ordered Mg0.5Zn0.5O [P4/nmm] (uniaxial strain ε = +3% along [100]) was studied in mBJ, where its calculated E_g (direct) equals 4.927 eV. Measurements on Mg0.5Zn0.5O (alloy, P63mc) find a band gap of 4.5 eV (film).
Within HISS, Sb2Se3 [P21/m] is found to have a calculated E_g (direct) of 0.879 eV. In the lab, Sb2Se3 (orthorhombic, Pnma) shows a smallest direct gap of 1.17 eV (298 K).
Within HSE, CdCu2S4Ti [I-42m] (-1.5% uniaxial deformation along [100], cell otherwise fixed) is found to have a calculated E_g (direct) of 1.833 eV.
CsBaCO3F [P-6m2] was studied in EV93, where its calculated E_g (direct) equals 4.567 eV.
Within HSE, chalcopyrite AgGaSe2 [I-42d] is found to have a calculated E_g (direct) of 1.419 eV. In the lab, AgGaSe2 (I-42d) shows a band gap of 1.8 eV (powder, optical band gap).
Within r²SCAN, O4ScTa [P21/c] is found to have a calculated E_g (direct) of 3.157 eV.
ordered Cd0.4Zn0.6S [Imm2] was studied in HSE, where its calculated E_g (direct) equals 2.672 eV.
Within r²SCAN, AcLaNa2Se4 [P2/m] is found to have a calculated E_g (direct) of 2.660 eV.
HNaO4Se [I-4] was studied in DD-r2SCANH, where its calculated E_g (direct) equals 7.093 eV.
Within r²SCAN, AgAlGeO4 [I-4] is found to have a calculated E_g (direct) of 2.555 eV.
ordered Sc0.75In0.25N [Cmmm] (+4.5% biaxial strain parallel to (001), zero out-of-plane strain) was studied in TASK, where its calculated E_g (direct) equals 1.448 eV.
Within HSEsol, Ga2InP3 [I-4m2] (+3% biaxial strain parallel to (001), zero out-of-plane strain) is found to have a calculated E_g (direct) of 1.533 eV.